Computed values

With PBEsol, we obtain for InAg2Sb (Pmmm) an average volume per atom of 22 Å^3/atom.
With PBEsol, we obtain for Mg4STe3 (Cm) (+2% isotropic strain within the (001) plane) an E(ε) − E(0) of 3.339 meV/atom and an average in-plane stress (σ_xx + σ_yy)/2 (tensile > 0) of 0.871 GPa.
Calculations on B5P2AsSb2 (C2) with HLE17 (remark: doubtful) yield an electron effective mass of 0.33 m_0.
With PBEsol, we obtain for Sr2Rh3Mg (R-3m) an ω_max(Γ) of the simulation cell of 305.9 cm^-1.
With PET-OMat-S (machine-learned potential), we obtain for CaLa2Te3 (P-3m1) (+1.8% shear strain between [0001] and [1-100]) (remark: without LO-TO splitting) an ω_max(Γ) of 168 cm^-1.
Calculations on Cd3Mg3S2Se4 (P-3m1) with r2SCAN yield an average volume per atom of 21 Å^3/atom.
With TM, we obtain for LaPd2As2 (Fmmm) a density of electronic states g(E) within roughly 0.4 eV on either side of the Fermi level of 0.346 states/eV per atom.
With HSE06, we obtain for Ru3Ir (P-6m2) a density of electronic states g(E) within roughly 0.2 eV on either side of the Fermi level of 0.629 states/eV per atom and an average Fermi velocity of 7.260 10⁵ m/s.
Calculations on β-PbF2 with PET-OMAD-S (machine-learned potential) yield a polycrystalline shear modulus in the Voigt-Reuss-Hill approximation of 19.09 GPa, a modulus of elasticity (Hill average) of 52.33 GPa, a C11 of 95.67 GPa, a C12 of 53.63 GPa, a C44 of 17.90 GPa and an ω_max(Γ) of the simulation cell of 308.6 cm^-1. In the lab, it shows a shear modulus of 22.7 GPa (β), a Young's modulus of 60.6 GPa (β), a C11 of 96.08 GPa (single crystal, single-crystal elastic measurement), a C12 of 46.63 GPa (cubic, single crystal, 298 K) and a C44 of 24.54 GPa (cubic, single crystal, 300 K).
With rVV10, we obtain for Mo4SSe5Te2 (Pm) (remark: doubtful) an electron effective mass of 0.64 m_0.
With HSE06, we obtain for LaCu4Pd (F-43m) a formation energy of -0.3 eV atom⁻¹.
With r2SCAN, we obtain for Hf3ZrGe4Sb4 (I4mm) (at 2 GPa) a density of electronic states g(E) within roughly 0.4 eV on either side of the Fermi level of 0.315 states/eV per atom.
With r2SCAN, we obtain for Ba2ZrTaO6 (Fm-3m) (same cell size and shape as Ba2TiTaO6) a density of electronic states g(E) within roughly 0.2 eV on either side of the Fermi level of 0.179 states/eV per atom.
Calculations on Mg2CaBN3 (P63/mmc) (-0.5% isotropic strain within the (0001) plane) with PBEsol yield an average volume per atom of 14 Å^3/atom.
With r2SCAN+rVV10, we obtain for MoN2F4 (P-1) (at a pressure of 1 GPa) a maximum distance from N to its first-shell neighbors of 1.093 Å and a relative volume change of -6.304 %.
With vdW-DF2, we obtain for AcCuOTe (P4/nmm) (remark: without LO-TO splitting) an ω_max(Γ) of 374 cm^-1.
Calculations on NbIr2Cu (P4/mmm) with LDA (VWN) yield a density of electronic states g(E) within roughly 0.2 eV on either side of the Fermi level of 0.248 states/eV per atom and an average Fermi velocity of 5.062 10⁵ m/s.
With r2SCAN, we obtain for zinc-blende CuO (-2.4% axial strain in the [110] direction) a density of electronic states g(E) within roughly 0.2 eV on either side of the Fermi level of 1.148 states/eV per atom, an average Fermi velocity of 2.840 10⁵ m/s, an E(ε) − E(0) of 0.949 meV/atom and an applied uniaxial stress (σ > 0 for tension) of -1.219 GPa.
Calculations on SrPbCdO2Br2 (Cm) (same cell size and shape as BaPbCdO2Br2) with HSE06 yield a minimum optical phonon frequency ω_min at the Γ point (imaginary modes negative) of 35.38 cm^-1.
With PBEsol, we obtain for fluorite CeO2 (ε = +1.5% along [001], all other strain components zero) an E(ε) − E(0) of 2.854 meV/atom and an applied uniaxial stress (σ > 0 for tension) of 5.207 GPa.
With PBEsol, we obtain for Zr2Ti3Ir (R-3m) a density of electronic states g(E) within roughly 0.2 eV on either side of the Fermi level of 1.088 states/eV per atom, a polycrystalline shear modulus in the Voigt-Reuss-Hill approximation of 57.57 GPa, a modulus of elasticity (Hill average) of 152.8 GPa, a C11 of 218.2 GPa, a C12 of 90.45 GPa and a C13 of 114.7 GPa.
Calculations on ZrPdP (P-62m) with HISS yield a calculated bandgap energy of 0.0 eV.
Calculations on HfTi2SnC4 (P3m1) with PBEsol (remark: doubtful) yield an ε_s of 30.
With r2SCAN, we obtain for Ca2Mg3Pd2 (C2/m) (-1% isotropic strain within the (001) plane) (remark: without LO-TO splitting) an ω_max(Γ) of 270 cm^-1.